First-principles data

4H-CSi (P6₃mc), started as P63mc (form 1) by Tersoff (force field) => volume 10.1 Å³/atom; vs expt.: CSi (R3m): volume 10.33 Å³/atom (diffraction)
gamma-CuBr (F-43m) by PET-MAD-S 1.6 (machine-learned potential) => volume 22.5 Å³/atom; vs expt.: volume 23.09 Å³/atom (diffraction)
Cd₈S₆SeTe (Pm) by PBEsol => volume 26.3 Å³/atom
Ti2CoPtSi2 (R3m) by HSE06 => volume 15.6 Å³/atom
HfN₄Ti₂Zr (R3m) by r2SCAN => volume 10.7 Å³/atom
CuV₁₁ (Immm) by r2SCAN => volume 13.1 Å³/atom
Nb₇Ti₂ (C2/m), at 2 GPa by r2SCAN => volume 17.6 Å³/atom
LaZrPd6 (P4/mmm) by PBEsol => volume 16.7 Å³/atom
CaLaSe₂ (P4/mmm), +1.5% biaxial strain in the (001) plane by r2SCAN+SOC => volume 28.2 Å³/atom
CLi₂N₂ (I4/mmm), -0.5% biaxial strain in the (001) plane by PET-OMat-S (machine-learned potential) => volume 11.8 Å³/atom; vs expt.: unstrained CLi2N2 (I4/mmm): volume 11.78 Å³/atom (diffraction)
Co₆Si₄Ta (P6̄m2) by PBEsol => volume 11.3 Å³/atom
BrPdS (C2/m), +3% biaxial strain in the (001) plane by vdW-DF-cx => volume 22.6 Å³/atom
FeNa₂O₄Sc (P2/m) by r2SCAN => volume 11.1 Å³/atom
rock salt GaTe, at 4 GPa by r2SCAN => volume 23.6 Å³/atom; vs expt.: GaTe (C2/m) at ambient pressure: volume 29.94 Å³/atom (diffraction)
Al₂IrNi₂PtTi₂ (P4̄m2) by r2SCAN => volume 13.7 Å³/atom
MoSb₃W (Cm), at 2 GPa by SOGGA11 => volume 21.1 Å³/atom
B₄Ni₂Ta (Immm), at 4.5 GPa by r2SCAN+rVV10 => volume 8.4 Å³/atom
Ga2Al4N3P3 (Cm), -2% biaxial strain in the (100) plane by PET-OMAD-S (machine-learned potential) => volume 14.6 Å³/atom
Ag₂GeSiTe₄ (Fmm2), -1% uniaxial strain along [001] by r2SCAN => volume 30.6 Å³/atom
Cd₃Ru₂Y (P6/mmm) by PET-OMat-S (machine-learned potential) => volume 20.5 Å³/atom
SeTe₇Zn₈ (Pmm2) by optB88-vdW+U => volume 28.2 Å³/atom
O₇Si₂Ti₂ (C2/m), +0.75% uniaxial strain along [010] by MACE-MPA-0 (machine-learned potential) => volume 11.3 Å³/atom
HgK₂P₂Rb₂ (R3̄m) by BEEF-vdW => volume 39.8 Å³/atom
K3SiTe3 (C2/m) by PBEsol => volume 36.4 Å³/atom; vs expt.: volume 37.13 Å³/atom (diffraction)